DFT results

- V3CaO6 [P21/c, #14]: r²SCAN+U enthalpy of formation -2.74 eV atom⁻¹
- Sn4Bi2Se7 [C2/m, #12]: r²SCAN+rVV10 enthalpy of formation -0.41 eV atom⁻¹
- Ge5SeS4 [P21/c, #14]: r²SCAN+rVV10 volume per atom 21.6 Å^3/atom
- Bi2TeO6 [Cmce, #64]: DFT (r2SCAN) enthalpy of formation -1.25 eV atom⁻¹
- Ruddlesden-Popper TiEu2O4: DFT (r2SCAN) total magnetic moment per atom 1.99 μB per atom
- As2Te2S [R-3m, #166], Sn at the As position: the study of a defect in HSE06 (with r²SCAN+rVV10's lattice and size correction) EC − ED (HSE06) 0.37 eV, acceptor transition level of the defect above the valence band maximum (HSE06) 0.63 eV, HSE06-calculated depth ΔE of the deepest defect level from the closer of Ec and Ev 0.37 eV
- W2Nb2Ta [I4/mmm, #139]: DFT (r2SCAN) ρ 14.33 g/cm3, energy relative to the most stable decomposition products 14 meV atom⁻¹, cohesion energy 7.41 eV atom⁻¹, electronic DOS g(EF) 0.88 per eV per atom
- Th4SbTe3 [P4/mmm, #123]: DFT (r2SCAN) volume per atom 28.8 Å^3/atom
- ZnPd4 [R-3m, #166], (01-15) face: DFT (r2SCAN) work function φ 5.01 eV
- Zn3AuCa4 [P4/mmm, #123]: DFT (r2SCAN) ρ 4.76 g/cm3, energy relative to the most stable decomposition products 55 meV atom⁻¹, cohesion energy 2.40 eV atom⁻¹, electronic DOS g(EF) 0.62 per eV per atom
- Co12Sc2P7 [P-6, #174], (12-31) face: RPBE RPBE adsorption energy of N -0.46 eV
- MnGa2Se4 [I-4]: hybrid DFT (HSE06) computed bandgap energy 2.70 eV; vs expt.: optical gap 2.5 eV (at 298 K, from a Tauc plot of absorption, on a single crystal)
- Cs4ZnO3 [P21/c]: DFT (r2SCAN) enthalpy of formation -1.34 eV atom⁻¹
- La3ZnO [Imma]: DFT (r2SCAN) ρ 6.56 g/cm3, energy relative to the most stable decomposition products 16 meV atom⁻¹, cohesion energy 4.58 eV atom⁻¹, electronic DOS g(EF) 0.64 per eV per atom
- CsBa3Ga5Se10Cl2 [P1]: r²SCAN+rVV10 enthalpy of formation -1.50 eV atom⁻¹
- Sn5Te6 [C2/m, #12]: r²SCAN+rVV10 total magnetic moment per atom 0.00 μB per atom